corundum-type indium oxide (R-3c) was studied in PBEsol, where its atomic volume equals 12.7 A^3/atom. Experiment gives it a volume of 12.61 Å³/atom (diffraction).

A (001)-oriented film of lutetium monosulfide (LuS) (about 11 Å thick, with Y for the outermost Lu) was studied in PBEsol, where its density of states within about 0.2 eV of the Fermi energy equals 0.478 states/eV per atom.

A neutral Li vacancy in Li2S (Immm) (under +3.6% of biaxial strain in the (110) plane, 24-atom cell, Li-rich) was studied in PBE, where its formation enthalpy equals 3.31 eV.

the face-centered cubic ruthenium(111) surface (4.4 Å film) was studied in PBEsol, where its surface energy σ equals 2.62 J/m².

the corundum-type gallium oxide(10-11) surface (8.4 Å film) was studied in PBE, where its valence band maximum below the vacuum level equals 7.34 eV.

the delafossite copper indium oxide(11-20) surface (8.4 Å film) was studied in r²SCAN, where its surface energy σ equals 1.09 J/m².

A vanadium atom occupying a W lattice site (site 2 of 2) in MoTe8W3 (P-6m2) (1 in 9) was studied in PBE (remark: doubtful: the moment doesn't fit the electron count, so bands are partly filled on this k-mesh), where its total magnetization of the cell equals 0.613 μB and its maximum local spin moment equals 0.581 μB.

A (001) slab of magnesium titanate (MgTiO3) (C2/m) (6.4 Å film) was studied in r²SCAN, where its valence band maximum below the vacuum level equals 7.10 eV.

Within PBEsol, a (11-20) slab of bismuth antimonide (BiSb) (R3m) (11.1 Å film) is found to have a surface energy σ of 0.46 J/m².

Within PBE, the wurtzite indium phosphide(11-20) surface (4.2 Å film) is found to have a valence band maximum below the vacuum level of 5.60 eV. Measurements on InP (F-43m) find an ionisation energy of 5.7 eV (sum of gap and electron affinity).

A (110) slab of gallium antimonide (GaSb) (4.3 Å film) was studied in PBE+D3(BJ) (remark: doubtful: it includes the strain energy of another functional's geometry), where its surface energy σ equals 0.57 J/m².

2H-tungsten ditelluride was studied in rev-vdW-DF2, where its calculated energy gap equals 0.78 eV. Measurements on WTe2 (1T', 6-layer polytype) find a band gap of 0.06 eV (quantum spin Hall monolayer on bilayer graphene/6H-SiC, ARPES).